{"compound": "In3Ga3Sb2As4", "space_group": "Cm", "method": "LDA", "remark": "doubtful: the gap is so narrow that the bands may be crossed or inverted", "calculated E_gap [eV]": 0.03}
{"compound": "cubic AlAs (110) surface", "system": "t_film = 10.1 Å", "method": "PBEsol", "calculated E_gap [eV]": 0.76, "experiment": "bulk AlAs (F-43m): band gap = 2.2 eV (0 K)"}
{"compound": "alpha-Ga2O3", "method": "GLLB-SC", "calculated E_gap [eV]": 4.39, "experiment": "band gap = 5.1 eV (α, corundum)"}
{"compound": "BiSb5Te9", "space_group": "Cm, monoclinic", "method": "vdW-DF-cx", "calculated E_gap [eV]": 0.23}
{"compound": "wurtzite BP", "method": "PBEsol", "calculated E_gap [eV]": 0.83, "experiment": "BP (F-43m): band gap = 2.2 eV (powder, optical spectroscopy)"}
{"compound": "3R-AgInO2", "method": "HSEsol", "calculated E_gap [eV]": 1.55, "experiment": "band gap = 2.0 eV"}
{"compound": "strontium tin oxide (SrSnO3)", "space_group": "Imma, orthorhombic", "method": "PBE", "calculated E_gap [eV]": 1.68, "experiment": "SrSnO3 (orthorhombic perovskite, Pnma): band gap = 4.27 eV (indirect)"}
{"compound": "ZrTeSe", "system": "two-dimensional (2D) nanosheet", "method": "PW91", "calculated E_gap [eV]": 0.00}
{"compound": "marcasite-type CuSe2 (100) surface", "system": "t_film = 7.6 Å", "method": "PBE", "calculated E_gap [eV]": 0.00, "experiment": "bulk CuSe2 (phase not stated): band gap = 0 eV (a metal, no gap)"}
{"compound": "YB2C2 (101) surface", "space_group": "P4/mbm, tetragonal", "system": "t_film = 10.2 Å", "method": "r2SCAN", "calculated E_gap [eV]": 0.00, "experiment": "bulk YB2C2 (P4/mbm): band gap = 0 eV (a metal, no gap)"}
{"compound": "BiSbSeTe2", "space_group": "C2/m, monoclinic", "system": "two-dimensional (2D) nanosheet, 1-layer slab", "method": "HSE06@PBE", "calculated E_gap [eV]": 1.16}
{"compound": "Pa4S7O", "space_group": "P-43m, cubic", "method": "HSE06", "calculated E_gap [eV]": 0.00}